The (11-20) surface of PtCoO2 delafossite (slab thickness = 5.6 Å) was studied in PBEsol, where its density of states within about 0.2 eV of the Fermi energy equals 0.644 states/eV per atom.
Within LDA, the (110) surface of B2 MgAu [Pm-3m, no. 221] (slab thickness = 11.5 Å) is found to have a density of states within about 0.2 eV of the Fermi energy of 0.334 states/eV per atom.
A neutral Sr-on-Mg antisite in Sr2MgWO6 [I4/m] (40-atom cell) was studied in LDA, where its average outward displacement of the defect's nearest neighbors equals 0.175 Å and its maximum host-atom displacement Δr_max equals 0.331 Å.
orthorhombic ScAlNb2O8 [C222, no. 21] was studied in MACE-MPA-0 (machine-learned potential), where its bulk elastic modulus equals 148 GPa.
Within HSE06, a freestanding sheet of rhombohedral BiSbSeTe2 [R3m, no. 160] (2-layer) (remark: doubtful) is found to have an E_vac − E_VBM of 5.73 eV.
monoclinic PdNb2S6 [C2/m, no. 12] was studied in rev-vdW-DF2, where its average spacing between neighboring layers equals 5.840 Å.
monoclinic Ga8As7S [Cm, no. 8] (closely spaced impurity pair) was studied in GFN1-xTB (tight binding), where its defect–defect interaction energy (negative if attractive) equals -1.542 eV.
Within PBEsol, the (001) surface of tetragonal HfZrN2 [I4_1/amd, no. 141] (slab thickness = 9.0 Å) is found to have a workfunction of 2.24 eV.
In [Im-3m] was studied in LDA, where its density of states within about 0.4 eV of the Fermi energy equals 0.481 states/eV per atom.
The (100) surface of Ta2CN [Imm2] (6.0 Å film) was studied in PBEsol, where its specific surface energy equals 3.17 J/m².
hexagonal PdNiSi [P-62m, no. 189] was studied in PBE, where its ΔE_f equals -0.62 eV per atom.
cubic Hf3ZrN4 [Pm-3m, no. 221] was studied in PET-OMat-S (machine-learned potential), where its isotropic shear modulus μ (Hill approximation) equals 134.0 GPa, its VRH Young's modulus equals 341.4 GPa, its highest phonon frequency at q = 0 for the cell used in the calculation equals 497.2 cm⁻¹, its ZrN–HfN mixing energy (Fm-3m endmembers as reference) equals 1.219 meV per atom, its Hill-averaged Poisson ratio equals 0.274 and its longitudinal sound speed in the polycrystalline material equals 5.978 km s⁻¹.
Within r2SCAN, the (100) surface of monoclinic Sc2AlN3 [C2/m, no. 12] (slab thickness = 9.2 Å) (remark: doubtful: it includes the strain energy of another functional's geometry) is found to have a specific surface energy of 3.08 J/m².
The (110) surface of TiVGe4 [F222] (6.5 Å film) was studied in PBE, where its mean nearest-neighbor separation equals 2.529 Å, its extent of the slab's atomic coordinates along the surface normal equals 6.198 Å and its min. internuclear distance equals 2.498 Å.
Within PET-MAD-S 1.6 (machine-learned potential), monoclinic Ca2HfZrTe6 [P2_1/c, no. 14] is found to have a bulk elastic modulus of 44 GPa.
Within r2SCAN, a neutral oxygen interstitial defect (O(i)) in cubic In3GaP4 [P-43m, no. 215] (cell size N_atoms = 32) is found to have a calculated largest spacing between adjacent energy levels near the Fermi level of 1.236 eV and a calculated occupied-unoccupied gap of 1.236 eV. As measured, In0.75Ga0.25P (P63mc) has a band gap of 1.6 eV (nanostructure, 10 K, photoluminescence assigned to band-to-band emission).
The (11-20) surface of rhombohedral CdIn4As4S [R3m, no. 160] (slab thickness = 8.7 Å) was studied in r2SCAN+D3(BJ), where its E_vac − E_VBM equals 5.29 eV.
Within PBEsol, the (110) surface of RuCoGa2 [P4/mmm] (4.1 Å film) is found to have a total density of states (TDOS) at E_F of 1.681 states/eV per atom.
monoclinic SnNbVS6 [Cm, no. 8] was studied in r2SCAN+D3(BJ), where its density of states within about 0.4 eV of the Fermi energy equals 0.317 states/eV per atom, its degree of spin polarisation around E_F equals 34.89 % and its maximum atom-resolved spin moment equals 1.247 μB.
The (001) surface of monoclinic CdSe2O5 [C2/c, no. 15] (slab thickness = 7.8 Å) was studied in PBEsol+D3, where its conduction band minimum below the vacuum level equals 3.52 eV.
Within PBEsol, the (11-20) surface of rhombohedral GaAlN2 [R-3m, no. 166] (slab thickness = 5.9 Å) (remark: doubtful: the gap is so narrow that the bands may be crossed or inverted) is found to have a calculated energy band gap of 0.04 eV.
rhombohedral Li2TaPO6 [R3, no. 146] was studied in HSE06@PBE, where its calculated largest spacing between adjacent energy levels near the Fermi level equals 5.554 eV and its calculated occupied-unoccupied gap equals 5.554 eV.
Within PBE, the (11-20) surface of rhombohedral Ge2STe [R3m, no. 160] (slab thickness = 6.0 Å) is found to have a conduction band minimum below the vacuum level of 4.15 eV.
Within PBE, the (010) surface of orthorhombic AuCuSn2 [Imm2, no. 44] (slab thickness = 5.2 Å) is found to have a calculated energy band gap of 0.00 eV.